Simulation summary

GeN8Si5 (No. 82), +3% biaxial strain in the (001) plane by PBE -> V/N 10 Å³ per atom
In3P2Sb (I-4m2), on the lattice of In3As2Sb by PBEsol -> average nearest-neighbor distance 2.671 Å, avg. NN distance at the P site (4 neighbors) 2.640 Å
Pb2Pt (No. 164), on the lattice of PtSb2 by PBE+D3(BJ) -> lowest ω_opt(Γ) (< 0 if imaginary) 99.75 cm⁻¹
HSeY (No. 187), +0.5% biaxial strain in the (0001) plane by revPBE -> m_h* (harmonic average over directions) 0.226 mₑ, ΔE vs. the undeformed cell 0.312 meV/atom, average in-plane stress (tensile positive) 0.958 GPa
As (arsenic) (No. 221) by PBE -> V/N 20 Å³ per atom; vs observed: As (R-3m): volume = 21.30 Å³/atom (4 K, diffraction)
Zn2SSe (P3m1), +1.5% biaxial strain in the (0001) plane by PBE (remark: without LO-TO splitting) -> highest phonon wavenumber at q = 0 (without LO–TO splitting) 281 cm⁻¹
Sr2MgMoO6 (I4/m), -1.2% uniaxial strain along [100] by HSEsol -> computed minimum direct band gap 3.581 eV; vs observed: unstrained Sr2MgMoO6 (I4/m): band gap = 2.7 eV (powder, diffuse reflectance)
ZnBeSeTe (P3m1) by MACE-MPA-0 (machine-learned potential) (remark: without LO-TO splitting) -> highest phonon wavenumber at q = 0 (without LO–TO splitting) 478 cm⁻¹
C6Si5Sn (No. 8) by PET-OMAD-S (machine-learned potential) -> Voigt–Reuss–Hill shear modulus 143.4 GPa, E_VRH 346.1 GPa
LaVS4 (P2/m) by PBE+D3(BJ) -> formation enthalpy -1.2 eV per atom
CdHfNi (No. 189) by PBE -> cell length a 7.276 Å, c 3.399 Å
Co7Rh3 (No. 156) by r2SCAN -> average DOS within approximately ±0.2 eV of the Fermi level 0.840 states/eV per atom, spin polarization around the Fermi energy -43.95 %, largest on-site spin moment 2.187 Bohr magnetons
Cs6Fe2O5 (No. 12) by PBE+U -> largest on-site spin moment 3.650 Bohr magnetons
C12CdLi (No. 191) by MACE-MPA-0 (machine-learned potential) (remark: doubtful: it relaxed to a cell whose proportions differ from the given one's by over 8%) -> V/N 12 Å³ per atom
Hg3Se2Te (No. 164) by PBE -> V/N 26 Å³ per atom
quartz-type germanium oxide by PBEsol -> V/N 14 Å³ per atom; vs observed: volume = 13.54 Å³/atom (298 K, diffraction)
hcp aluminium (No. 194) by LDA (VWN) -> average DOS within approximately ±0.2 eV of the Fermi level 0.418 states/eV per atom, ⟨v_F⟩ 14.74 10⁵ m/s
InCl, sheet by PBE -> ionisation energy 5.2 eV
Li2GeS3 (lithium metathiogermanate) (No. 9), +3.38% shear strain between [001] and [010] by PBE (remark: doubtful) -> average electron effective mass 0.63 mₑ
MoSSe, 2D sheet by PBEsol -> EA 4.0 eV
Co4Fe3Pd4Pt (No. 25), -0.75% biaxial strain in the (010) plane by PBEsol -> V/N 13 Å³ per atom
PdSeTe (No. 156) by rSCAN -> average DOS within approximately ±0.2 eV of the Fermi level 0.439 states/eV per atom
CdCl2 (R-3m), +1.5% biaxial strain in the (0001) plane by HSE06@PBE -> computed minimum direct band gap 4.733 eV; vs observed: unstrained CdCl2 (R-3m): band gap = 6.4 eV (single crystal, near-normal-incidence reflectance)
GeSi3O8 (P-4) by PW91 -> V/N 15 Å³ per atom
willemite-II Si3N4 (I-43d) by PBE -> direction-averaged optical dielectric constant 4.662; vs observed: Si3N4 (phase not stated): electronic permittivity = 4
MgTe2Zn (No. 156), +2.4% biaxial strain in the (0001) plane by GLLB-SC -> average electron effective mass 0.16 mₑ
PbSeO4 (C2/c) by revPBE -> computed bandgap 3.2 eV; vs observed: PbSeO4 (P21/c): band gap = 4.3 eV (powder, diffuse reflectance)
MoPtSi4Ti2 (No. 6), at 8 GPa by PBEsol -> cell length a 4.679 Å, b-axis length 3.611 Å, c 6.684 Å, density ρ 7.413 g/cm³, average nearest-neighbor distance 2.446 Å, minimum first-shell coordination distance d_min of Si 2.406 Å
HfO8SnZr2 (No. 82) by PBEsol -> average electron effective mass 0.90 mₑ
AlO6Sc3 (No. 146) by RPBE -> Voigt–Reuss–Hill shear modulus 83.94 GPa, E_VRH 216.0 GPa, elastic tensor component C11 313.1 GPa, elastic tensor component C12 142.2 GPa, elastic tensor component C13 96.18 GPa
SeTe4Zn5 (No. 12) by PBE -> V/N 23 Å³ per atom
AlTa (No. 187) by LAK -> formation enthalpy -0.3 eV per atom; vs observed: AlTa (phase not stated): formation enthalpy = -19.2 kcal/mol (298 K)